DFT results

HISS+SOC run on KCdSbCl6 [P312], -1% biaxial strain in the (0001) plane finished: mean atomic volume = 31.2 A^3/atom
r²SCAN run on NiY2N2 [I4/mmm, No. 139] finished: mean atomic volume = 14.3 A^3/atom
AM05 run on TiYN2 [R-3m, No. 166] finished: density of electronic states g(E) within roughly 0.2 eV on either side of the Fermi level = 0.316 states/eV per atom, mean Fermi velocity ⟨v_F⟩ = 5.987 10⁵ m/s
r²SCAN run on AuCuRuV [Pmmm, No. 47] (remark: doubtful) finished: wavenumber of the lowest-lying optical phonon at the Brillouin zone centre (negative if imaginary) = 108.2 cm-1
HSE run on ScSeCl [F-43m] finished: calculated smallest valence-to-conduction band gap at the same k-point = 2.388 eV, median optical excitation energy = 5.382 eV
GGA-PBEsol run on MgIn3O [Pm-3m] finished: mean atomic volume = 22.0 A^3/atom
HSE run on Ga3AgLa2 [P3m1, No. 156], at 1.5 GPa finished: wavenumber of the lowest-lying optical phonon at the Brillouin zone centre (negative if imaginary) = 88.40 cm-1
r²SCAN run on Au4LaSb [F-43m, No. 216] finished: bulk modulus B_0 = 107 GPa
LDA run on B1 CsF, +1.6% uniaxial strain along [001] finished: mean atomic volume = 24.5 A^3/atom; vs experiment: unstrained CsF (Fm-3m): volume = 27.11 Å³/atom (diffraction)
LDA run on Cd2MgS3 [P-3m1, No. 164], -0.5% biaxial strain in the (0001) plane finished: calculated smallest valence-to-conduction band gap at the same k-point = 1.221 eV
AM05 run on Ti2Co3Al [R-3m] finished: density of electronic states g(E) within roughly 0.2 eV on either side of the Fermi level = 0.924 states/eV per atom
SevenNet-l3i5 (machine-learned potential) run on FeLiSeS [I2_12_12_1, No. 24] (remark: not the ground state; without LO-TO splitting) finished: ω_max(Γ) = 332 cm-1
PET-OMAD-S (machine-learned potential) run on AlSn2MgSr [I-4m2, No. 119] finished: Hill-averaged shear modulus G_H = 16.20 GPa, E_VRH = 42.77 GPa, C11 = 68.16 GPa, C12 = 25.43 GPa, C13 = 26.81 GPa, C33 = 62.49 GPa
HSE run on SrRuHgH6 [R3m] finished: mean atomic volume = 11.4 A^3/atom
optPBE-vdW run on Sc4SnSiO4 [Cmmm] finished: ΔE_f = -2.52 eV atom⁻¹
r²SCAN run on IrRuTiMg [F-43m, No. 216], -2% biaxial strain in the (111) plane (remark: without LO-TO splitting) finished: ω_max(Γ) = 367 cm-1